First-principles data

platinum iridium silicide (PtIrSi) (F-43m, no. 216) by GGA-PBEsol -> electronic density of states near the Fermi level (within about 0.2 eV) 0.309 states/eV per atom, average vF 10.11 10⁵ m/s
In2PSb (P3m1), +0.5% uniaxial strain along [0001] by SevenNet-l3i5 (machine-learned potential) (remark: without LO-TO splitting) -> highest optical phonon frequency at Γ 298 1/cm
ZrSi3O8 (Immm, no. 71) by r²SCAN -> crystal density 4.615 g/cm³, mean distance to the closest neighbouring atom 1.806 Å, a 5.721 Å, cell length b 6.013 Å, lattice constant c 6.349 Å, avg. NN distance at the Zr site (6 neighbors) 2.031 Å
zirconium aluminum carbide (Zr5Al2C3) (R-3m, no. 166) by GGA-PBEsol -> formation energy per atom -0.77 eV per atom
Sn2SSe (Pmm2, no. 25), ε_biax = +2% in the (001) plane, all other strains zero by r2SCAN+SOC -> E_strained − E_unstrained 7.187 meV atom⁻¹, average in-plane normal stress (+ tensile, − compressive) 2.154 GPa
tantalum niobium phosphide (TaNb2P3) (Cm, no. 8), strained +3% in shear between [001] and [010] by PET-OMat-S (machine-learned potential) -> E_strained − E_unstrained 8.197 meV atom⁻¹, τ 5.364 GPa
C15 CaAl2 (Fd-3m, no. 227) by GGA-PBEsol -> electronic density of states near the Fermi level (within about 0.2 eV) 0.469 states/eV per atom
intermetallic TiAl12 (Im-3, no. 204) by GGA-PBEsol (remark: without LO-TO splitting) -> highest optical phonon frequency at Γ 323 1/cm
rhenium iridium copper nitride (ReIrCu2N6) (R-3, no. 148), pressurized to 16 GPa by optB88-vdW -> electronic density of states near the Fermi level (within about 0.2 eV) 0.560 states/eV per atom
Al3AsSb2 (I-4m2) by AM05 -> V/N 27.4 Å3/atom
MgCd2ZnS4 (Pmmm), at 9 GPa by SevenNet-0 (machine-learned potential) -> V/N 17.5 Å3/atom
SbTe (Fm-3m, no. 225), initial symmetry R-3m by AM05 (remark: doubtful: it includes the strain energy of another functional's geometry) -> E − E(P-3m1) 109.8 meV atom⁻¹
Rb3CrH6 (I4/mmm) by GGA-PBEsol -> V/N 16.7 Å3/atom
lithium vanadium oxide (Li8VO6) (R-3, no. 148), ε_biax = +2.25% in the (0001) plane, all other strains zero by GGA-PBE (remark: doubtful: the average over energy may be far from the value at the Fermi level itself, and can even change the other way) -> electronic density of states near the Fermi level (within about 0.4 eV) 0.225 states/eV per atom
FeZnPBr (Pm, no. 6) by GGA-PBE -> electronic density of states near the Fermi level (within about 0.4 eV) 0.661 states/eV per atom, maximum spin magnetic moment on a single atom 2.677 μB
tungsten molybdenum oxide (WMoO6) (P4cc, no. 103), (001) plane strained biaxially by +1% by GGA-PBE -> orientationally averaged effective hole mass (harmonic average) 4.943 mₑ, E_strained − E_unstrained 1.229 meV atom⁻¹, average in-plane normal stress (+ tensile, − compressive) 1.351 GPa
CaF2 (Fm-3m) by GGA-PBE -> V/N 13.9 Å3/atom; vs observed: volume = 13.58 Å³/atom (diffraction)
rock-salt ScAs (Fm-3m) by GGA-PBE -> V/N 20.7 Å3/atom; vs observed: volume = 20.39 Å³/atom (diffraction)
yttrium gallium aluminum nitride (YGaAlN3) (Cm, no. 8), strained +3% in shear between [001] and [100] by HSE06@PBE -> calculated E_gap 3.59 eV
ZrNbSi2 (Pmmm) by PET-OMAD-S (machine-learned potential) -> formation energy per atom -0.50 eV per atom
tin silicide (SnSi4) (R3m, no. 160) by GGA-PBEsol -> V/N 22.6 Å3/atom
nickel antimonide (NiSb) (Fm-3m, no. 225) by GGA-PBE -> crystal density 8.257 g/cm³, mean distance to the closest neighbouring atom 2.628 Å, a 5.255 Å, smallest separation between any nickel atom and another atom 2.628 Å; vs observed: NiSb (hexagonal, P63/mmc): density = 8.74 g/cm³ (298 K)
α-cristobalite SiO2 (P41212, no. 92) by RPBE -> B0 24 GPa; vs observed: bulk modulus = 16.4 GPa (Hill average of Brillouin-scattering elastic constants)
hafnium zirconium titanium nitride (HfZrTiN3) (P3m1, no. 156) by SevenNet-l3i5 (machine-learned potential) (remark: without LO-TO splitting) -> highest optical phonon frequency at Γ 551 1/cm